DFT results

At the r2SCAN+U+rVV10 level, CuBeO₂ (P4₂/mmc) shows a net moment of 0.0 μB/atom.
According to r²SCAN, CrGa (Pnma) has a density of 6.91 g/cm³, an energy above competing phases of 77 meV/atom, a cohesive energy of 3.21 eV/atom and a states at Fermi level of 0.44 per eV per atom.
According to r²SCAN, Sr3LaScN4 (P-1) has a volume of 19 Å³/atom.
According to r²SCAN, FeZn (P4/mmm) has a bulk modulus of 139 GPa.
According to r2SCAN+rVV10, HfOs (Pm-3m) has a volume of 17 Å³/atom. Experimentally, it has a volume of 16.99 Å³/atom (diffraction).
At the r2SCAN+U level, Mn₄B₆O₁₂Te (I4̄3m) shows a density of 4.04 g/cm³ and an energy above competing phases of 24 meV/atom.
According to r²SCAN, In₂Ge (P3̄) has a density of 6.57 g/cm³, a cohesive energy of 2.86 eV/atom and a states at Fermi level of 0.32 per eV per atom.
According to r²SCAN, CoRu₂ (P3̄m1) has a bulk modulus of 284 GPa.
At the r²SCAN level, V₂Pd₃Au (Cm) shows a bulk modulus of 164 GPa.
According to r²SCAN, MnAl₃ (I4/mmm) has an energy of formation of -0.2 eV/atom. When MnAl3 (phase not stated) is measured, the formation enthalpy is -15.3 kcal/mol (298 K).
At the r2SCAN+rVV10 level, Cr2SiBi (P-1) shows an energy of formation of -0.1 eV/atom.
At the r²SCAN level, TiInC (Pmmn) shows a volume of 15 Å³/atom.
According to r2SCAN+DMFT at 600 K with a fixed double counting, paramagnetic, NbMnSi (P6̄2m) (double counting: fixed, bands: r2scan, kelvin: 600) has a paramagnet's gap by DMFT of 0.0 eV, a paramagnet's largest lasting local moment along one axis by DMFT of 1.03 μB and a largest instantaneous local moment along one axis by DMFT of 2.18 μB.
At the r2SCAN+U+rVV10 level, Cu2NbO4F (P21/c) shows a density of 5.38 g/cm³ and an energy above competing phases of 13 meV/atom.
At the PBEsol+DMFT at 600 K with J = 0.3 eV and a fixed double counting level, CoPd₆Te (Fm3̄m) (j: 0.3, double counting: fixed, bands: pbesol, kelvin: 600) shows a magnetic ions' share of the states at the poorer edge of the gap by DMFT, taken as 0 if there is no gap or a wide band sets it of 0.00 %.
At the r²SCAN level, PdCrTe₂ (P3̄m1) shows a net moment of 0.0 μB/atom.